At the DFT-r2SCAN level, Ag₂PdMo in P2₁/m shows a volume of 16.3 Å³/atom.
At the DFT-r2SCAN level, Ir₂Ag₂O₅ in R3̄m shows a volume of 12.9 Å³/atom.
According to DFT-r2SCAN, Ti15Mn8Co8Ga in I4mm has a density of 6.79 g/cm³, an energy above competing phases of 31 meV/atom, a cohesive energy of 4.55 eV/atom and a states at Fermi level of 0.46 per eV per atom.
According to DFT-r2SCAN, Ti₄NiN₃ in P6₃/mmc has a formation energy of -1.51 eV/atom.
At the HSEsol level, BaSb2Te4 in R-3m shows a calculated least direct gap of 0.64 eV, a calculated band gap with spin-orbit coupling of 0.36 eV, a density of 6.16 g/cm³ and an energy above competing phases of 94 meV/atom.
According to BEEF-vdW against the same mixture relaxed again, AlNi₄PSe₄ in P3̄m1 (compare: mixture) has an energy in BEEF-vdW above the mixture of its competing phases of 56 meV per atom.
At the r²SCAN+rVV10 level, ZnCoTiSb₂ in Aem2 shows a net magnetic moment of 0.00 μB/atom.
At the DFT-r2SCAN level, NiBeSi in P-62m shows a formation energy of -0.15 eV/atom.
According to r²SCAN+rVV10, Ni₂GeTe₅ in Pm has a formation energy of -0.17 eV/atom.
At the r²SCAN+rVV10 level, MgSO₃·5H₂O in P1 shows a calculated band gap of 5.10 eV.
At the the RPA on the spins' coupling (on r²SCAN+U's orbitals) level, VOF in P2₁ shows a lead of parallel spins by the RPA of -68 meV per magnetic atom.
At the HSE06 under pressure (with r²SCAN's cells and pressures) level, Al₃BC₃ in P6₃/mmc shows a least direct HSE06 gap's slope with the logarithm of the volume of -0.38 eV.
At the r²SCAN+U level, black dioptase (CuSiO₃) shows a volume of 15.6 Å³/atom. As measured, CuSiO3 (R-3) has a volume of 15.50 Å³/atom (diffraction).
At the r²SCAN+rVV10 level, TiSe2 in R-3m (element: Mg) shows a calculated band gap once filled with Mg of 0.38 eV.
According to r²SCAN+rVV10, a (101) slab of SnGeS₃ in Pnma has a surface energy of 0.23 J/m2.
According to DFT-HSE06, Tc₂LaLiO₆ in R3 has a calculated least direct gap of 2.70 eV, a density of 6.27 g/cm³ and an energy above competing phases of 48 meV/atom.
According to r²SCAN+U, paramelaconite (Cu₄O₃) has a shear modulus of 21 GPa and a Young's modulus of 61 GPa.
At the r²SCAN+rVV10 level, Ti3PtP2 in Cmcm shows a formation energy of -1.17 eV/atom.
At the DFT-r2SCAN level, Gd2TaO5 in P21/c shows a calculated band gap of 0.38 eV.
At the DFT-r2SCAN level, Al₂MnLi in Fm3̄m shows a bulk modulus of 79 GPa.
According to r²SCAN with spin-orbit coupling, self-consistent, MnBi2 in P-3m1 has a self-consistent anisotropy constant K in r2SCAN of -2.65 MJ/m³ and a self-consistent anisotropy energy per magnetic atom in r2SCAN of -1.321 meV.
According to derived from diffusion Monte Carlo on cohesion (with LDA's fixed nodes) and from the RPA on formation and cohesion (on r²SCAN's orbitals), AlSbO₄ in P4̄2₁m has a shortfall of the RPA's cohesive energy of 0.36 eV per atom.
At the DFT-HSE06 level, TcSnSr₂O₆ in P2₁/c shows a largest atomic moment of 1.66 μB, a magnetisation of 0.00 T and a lead of parallel spins over the best other order of -180 meV per magnetic atom.
At the DFT-HSE06 level, GdRuO4 in Pca21 shows a net magnetic moment of 0.00 μB/atom.
According to r²SCAN+U, Hf₂NiO₆ in Pbcn has a density of 8.93 g/cm³ and an energy above competing phases of 152 meV/atom.
At the a study of an altermagnet's splitting in HSE06 (with r²SCAN+U's k-mesh correction) level, CuHgO2 in I41/a (remark: from a coarse k-mesh) shows a mean altermagnetic splitting in HSE06 of 0.082 eV.
At the DFT-r2SCAN level, Ti6AlSb in Pm-3 shows a largest atomic moment of 0.79 μB, a magnetisation of 0.58 T, a size of the spin polarisation at Fermi level of 0.00 % and a lead of parallel spins over the best other order of 7 meV per magnetic atom.
At the r²SCAN+rVV10 level, Mn₅CP₂ in Cmcm shows a density of 5.62 g/cm³, an energy above competing phases of 191 meV/atom, a cohesive energy of 4.28 eV/atom and a states at Fermi level of 0.39 per eV per atom.
According to r²SCAN+rVV10, NbRuO₅ in C2 has a calculated least direct gap of 0.89 eV.
According to r²SCAN+U, Fe₈MgCu₃O₁₆ in P4̄m2 has a net magnetic moment of 1.32 μB/atom.
At the DFT-r2SCAN level, V₅Nb₂O₁₀ in P1̄ shows a bulk modulus of 92 GPa.
According to DFT-r2SCAN, TaN₂ in C2/m has a calculated least direct gap of 0.61 eV.